{"compound": "Mg4ZrTaFe2Rh8", "space_group": "I4/mmm", "method": "DFT-LDA", "remark": "doubtful: the average over energy may be far from the value at the Fermi level itself, and can even change the other way", "electronic DOS in a window of about ±0.4 eV centered on the Fermi energy [states/eV per atom]": 0.573, "spin polarisation of the electronic states near the Fermi level [%]": -50.56}
{"compound": "CrRh6Sn", "space_group": "No. 123", "method": "PBEsol+DMFT", "maximum PM-phase persistent d-shell moment [μ_B]": 0.929, "instantaneous d-shell moment (maximum over sites) [μ_B]": 2.303, "quasiparticle mass enhancement factor m*/m_b": 1.477}
{"compound": "Co2RuSi2", "space_group": "No. 160", "method": "PBEsol+DMFT", "maximum PM-phase persistent d-shell moment [μ_B]": 0.334, "instantaneous d-shell moment (maximum over sites) [μ_B]": 1.442, "quasiparticle mass enhancement factor m*/m_b": 1.484}
{"compound": "CaMnCl4", "space_group": "No. 10", "method": "DFT-LDA", "volume per atom [A^3/atom]": 22.7}
{"compound": "Cu2CrSe4", "space_group": "No. 40", "method": "rev-vdW-DF2", "mass per unit volume [g/cm3]": 5.507, "nearest-neighbor distance averaged over all atoms [Å]": 2.322, "cell length a [Å]": 7.405, "unit-cell parameter b [Å]": 7.588, "c [Å]": 10.62}
{"compound": "Pd2Cu2Sn", "space_group": "No. 12", "method": "WC+SOC", "electronic DOS in a window of about ±0.2 eV centered on the Fermi energy [states/eV per atom]": 0.399}
{"compound": "gamma-Ti3O5", "space_group": "C2/c", "system": "-1.2% uniaxial strain along [100]", "method": "r2SCAN meta-GGA", "electronic DOS in a window of about ±0.4 eV centered on the Fermi energy [states/eV per atom]": 0.665, "energy difference ΔE with respect to the unstrained lattice [meV per atom]": 0.834, "applied uniaxial stress (σ > 0 for tension) [GPa]": -1.995}
{"compound": "KMnCl3", "space_group": "No. 221", "system": "-3% biaxial strain in (111), no Poisson relaxation", "method": "HSE06 hybrid DFT", "remark": "doubtful", "m_e* [m₀]": 0.82}
{"compound": "Ba3MnBi2O9", "space_group": "No. 164", "method": "CHGNet 0.3.0 (machine-learned potential)", "elastic stiffness coefficient c44 [GPa]": 40.38, "Poisson's ratio (Voigt–Reuss–Hill average)": 0.330, "v_L (polycrystal) [km/s]": 4.673, "S-wave velocity of the polycrystalline material [km/s]": 2.356, "elastic Debye temperature θ_D [K]": 314.2}
{"compound": "Nb2Si3C5", "space_group": "I-4m2", "system": "-3.6% biaxial strain in the (001) plane", "method": "HSE06 hybrid DFT", "calculated energy band gap [eV]": 0.00}
{"compound": "Pt4CoCuAl6", "space_group": "No. 139", "system": "+1% biaxial strain in (001), no Poisson relaxation", "method": "PET-OMAD-S (machine-learned potential)", "energy difference ΔE with respect to the unstrained lattice [meV per atom]": 2.896, "average in-plane normal stress (+ tensile, − compressive) [GPa]": 3.331}
{"compound": "Cd3Be2Te5", "space_group": "Imm2", "method": "DFT-LDA", "calculated minimum direct band gap [eV]": 1.101}
{"compound": "LaPt12B6", "space_group": "No. 166", "method": "SCAN+rVV10", "electronic DOS in a window of about ±0.4 eV centered on the Fermi energy [states/eV per atom]": 0.368}
{"compound": "Fe2NiZnP", "space_group": "No. 123", "method": "DFT-LDA", "remark": "not the ground state", "calculated energy band gap [eV]": 0.00}
{"compound": "ordered LaAuAl0.5In0.5Ga2", "space_group": "No. 25", "method": "r2SCAN meta-GGA", "volume per atom [A^3/atom]": 21.3}
{"compound": "LiSeAsS", "space_group": "No. 8", "system": "biaxially strained by +1% in the (100) plane", "method": "GAM", "calculated energy band gap [eV]": 0.84}
{"compound": "TaCo3", "space_group": "No. 59", "method": "HSE06 hybrid DFT", "calculated energy band gap [eV]": 0.00}
{"compound": "ordered CdMnS0.5Se1.5", "space_group": "No. 1", "system": "+2.4% [001] uniaxial strain, lateral dimensions fixed", "method": "PBEsol+DMFT", "calculated energy band gap [eV]": 1.61}
{"compound": "K2VBr6", "space_group": "No. 225", "system": "spin-polarized, FM", "method": "vdW-DF-cx", "calculated energy band gap [eV]": 0.00}
{"compound": "fcc Ag", "system": "biaxially strained by +1.5% in the (110) plane", "method": "SCC-DFTB (tight binding)", "volume per atom [A^3/atom]": 19.5, "observed": "unstrained Ag (Fm-3m): volume 17.05 Å³/atom (293 K, diffraction)"}
{"compound": "FePbTeO6", "space_group": "No. 163", "method": "mBEEF", "net magnetic moment μ [μB per atom]": 0.22}
{"compound": "Ge4Sn2STe5", "space_group": "No. 156", "method": "TPSSh", "volume per atom [A^3/atom]": 27.2}
{"compound": "C7H3F2N", "space_group": "No. 11", "system": "at a pressure of 1 GPa", "method": "DFT-LDA", "remark": "doubtful", "directional harmonic mean hole mass ⟨1/m_h*⟩⁻¹ [m₀]": 2.729}
{"compound": "HfTi2SnS8", "space_group": "P3m1", "system": "at 3 GPa", "method": "rVV10", "volume per atom [A^3/atom]": 20.3}
{"compound": "Mn5FeAu2N2", "space_group": "No. 139", "method": "DFT (PBEsol)", "volume per atom [A^3/atom]": 11.9}
{"compound": "Hg3SnZnTe5", "space_group": "No. 160", "method": "DFT-LDA", "remark": "doubtful", "electronic DOS in a window of about ±0.2 eV centered on the Fermi energy [states/eV per atom]": 0.284}
{"compound": "OsCoSn4", "space_group": "No. 97", "method": "PET-OMat-S (machine-learned potential)", "elastic stiffness coefficient c44 [GPa]": 42.09, "Poisson's ratio (Voigt–Reuss–Hill average)": 0.308, "v_L (polycrystal) [km/s]": 4.257, "S-wave velocity of the polycrystalline material [km/s]": 2.241, "elastic Debye temperature θ_D [K]": 277.2}
{"compound": "Hf2Ni4ZnGa", "space_group": "P-3m1", "system": "-1.6% uniaxial strain along [1-100]", "method": "DFT (PBEsol)", "electronic DOS in a window of about ±0.2 eV centered on the Fermi energy [states/eV per atom]": 0.627, "energy difference ΔE with respect to the unstrained lattice [meV per atom]": 1.949, "applied uniaxial stress (σ > 0 for tension) [GPa]": -2.758}
{"compound": "Zr2GeC MAX phase", "space_group": "P63/mmc", "system": "+2.25% biaxial strain in the (0001) plane", "method": "MS2", "electronic DOS in a window of about ±0.2 eV centered on the Fermi energy [states/eV per atom]": 0.390}
{"compound": "SrCuTiH6", "space_group": "No. 216", "method": "AM05", "remark": "doubtful: it includes the strain energy of another functional's geometry", "formation energy [eV per atom]": 0.03}
{"compound": "CoNi4Ag3", "space_group": "No. 99", "system": "biaxially strained by +3% in the (100) plane", "method": "v2-sregTM", "net magnetic moment μ [μB per atom]": 0.52}
{"compound": "Sc2InS", "space_group": "No. 160", "system": "[0001], [1-100] shear strain component = +2.25%", "method": "r2SCAN meta-GGA", "electronic DOS in a window of about ±0.2 eV centered on the Fermi energy [states/eV per atom]": 0.513, "mean Fermi velocity ⟨v_F⟩ [10⁵ m/s]": 3.801, "energy difference ΔE with respect to the unstrained lattice [meV per atom]": 1.799, "shear stress [GPa]": 1.227}